First-principles data

Ti4Si3Ge (space group P2/m), +0.75% uniaxial strain along [100]; DFT (PBE); lattice constant a 4.397 Å; lattice constant b 3.650 Å; lattice constant c 7.578 Å; density 4.772 g/cm³; mean distance to the nearest neighbour 2.616 Å; shortest distance from Si to its first shell of neighbours 2.592 Å
delta3-MoN; DFT (PBEsol); lattice constant a 5.691 Å; lattice constant c 5.618 Å; density 9.271 g/cm³; mean distance to the nearest neighbour 2.132 Å; vs experiment: a = 5.725, c = 5.608 Å (hexagonal, superstructure cell with doubled axes); MoN (hexagonal): density = 9.18 g/cm³ (theoretical density)
ScInGa₂O₆ (space group R3, no. 146), +0.75% equibiaxial strain in (0001); DFT (PBEsol); lattice constant a 5.225 Å; lattice constant c 13.91 Å; density 5.985 g/cm³; mean distance to the nearest neighbour 1.984 Å; shortest distance from Sc to its first shell of neighbours 2.051 Å; longest distance from Sc to its first shell of neighbours 2.191 Å
YbMn2Sb2 (space group P-3m1); DFT (PBEsol); lattice constant a 4.347 Å; lattice constant c 7.256 Å; density 7.363 g/cm³; mean distance to the nearest neighbour 2.700 Å; shortest distance from Mn to its first shell of neighbours 2.596 Å; longest distance from Mn to its first shell of neighbours 2.995 Å; vs experiment: a = 4.522, c = 7.439 Å (diffraction)
Al₂S₃ (space group R3̄c, no. 167); DFT (PBE); lattice constant a 6.073 Å; lattice constant c 16.45 Å; density 2.846 g/cm³; mean distance to the nearest neighbour 2.391 Å; shortest distance from Al to its first shell of neighbours 2.391 Å; longest distance from Al to its first shell of neighbours 2.467 Å; vs experiment: density = 2.36 g/cm³ (γ)
Ga₅Al₃As₂Sb₆ (space group Pm, no. 6), uniaxially strained by +0.8% along [010]; DFT (PBEsol); lattice constant a 7.321 Å; lattice constant b 4.287 Å; lattice constant c 13.96 Å; density 4.964 g/cm³; mean distance to the nearest neighbour 2.569 Å; shortest distance from As to its first shell of neighbours 2.480 Å
HfWSiPd (space group Pmmm, no. 47), under 10 GPa; DFT (PBE); lattice constant a 3.422 Å; lattice constant b 4.175 Å; lattice constant c 4.303 Å; density 13.42 g/cm³; mean distance to the nearest neighbour 2.699 Å; shortest distance from W to its first shell of neighbours 2.699 Å
Na₄FeO₃ (space group Cc, no. 9), uniaxially strained by +1% along [001]; DFT (r2SCAN); lattice constant a 10.84 Å; lattice constant b 5.740 Å; lattice constant c 8.273 Å; density 2.770 g/cm³; mean distance to the nearest neighbour 2.076 Å; shortest distance from Fe to its first shell of neighbours 1.859 Å; vs experiment: Na4FeO3 (Cc): a = 10.967, b = 5.82, c = 8.224 Å (diffraction, on the paper's own axes); unstrained Na4FeO3 (Cc): density = 2.75 g/cm³ (single crystal)